DFT results

In experiments on AgY (Pm-3m), the volume is 23.52 Å³/atom (diffraction). DFT (PBEsol) gives B2 AgY an average volume per atom of 23.0 A^3/atom.
hybrid DFT (HSE06) gives CrB-type YSi (Cmcm) an average volume per atom of 21.5 A^3/atom.
Experiment gives ScPO4 (I41/amd) a volume of 10.50 Å³/atom (diffraction). r²SCAN+D4 gives zircon-type scandium phosphate (I41/amd) an average volume per atom of 10.4 A^3/atom.
Measurements on Na2SiO3 (Cmc21) find a volume of 12.58 Å³/atom (diffraction). DFT-LDA gives Na2SiO3 (Cmc21) an average volume per atom of 12.2 A^3/atom.
When EuK2Se5Si (P21/c) is measured, the volume is 28.44 Å³/atom (171 K, diffraction). DFT (r2SCAN) gives EuK2Se5Si (P21/c) an average volume per atom of 28.5 A^3/atom.
Measurements on AuTi (Pm-3m) find a volume of 17.23 Å³/atom (diffraction). DFT (r2SCAN) gives B11 AuTi (P4/nmm) an average volume per atom of 16.9 A^3/atom.
SCAN predicts that BaCuFTe (P4/nmm) has an average volume per atom of 22.7 A^3/atom.
Measurements on RbClO3 (R3m) find a volume of 17.51 Å³/atom (diffraction). B3LYP predicts that rubidium chlorate (R3m) has an average volume per atom of 20.0 A^3/atom.
In the lab, MnSn2 (I4/mcm) shows a volume of 20.13 Å³/atom (diffraction). r²SCAN+rVV10 predicts that manganese distannide (I4/mcm) has an average volume per atom of 20.6 A^3/atom.
In experiments on NbSi2 (P6222), the volume is 14.60 Å³/atom (diffraction). rVV10 predicts that C40 NbSi2 (P6222) has an average volume per atom of 14.9 A^3/atom.
In the lab, Ag6Mo10O33 (P-1) shows a volume of 13.71 Å³/atom (diffraction). r²SCAN+D4 gives Ag6Mo10O33 (P-1) an average volume per atom of 13.1 A^3/atom.
HSEsol gives boron subphosphide (R-3m) an average volume per atom of 8.6 A^3/atom.